1. ZrCoBi [F-43m], +0.75% uniaxial strain along [110]: LDA theoretical electronic band gap 1.0 eV
2. hexagonal MoSSe [#187], (0001) in-plane biaxial strain of +2%, no out-of-plane cell relaxation: GFN1-xTB (tight binding) (remark: doubtful: it relaxed to a cell whose proportions differ from the given one's by over 8%) theoretical electronic band gap 0.3 eV; vs expt.: MoSSe (P3m1): optical gap 1.78 eV (film, 1 layer, 0 K, photoluminescence of the neutral exciton)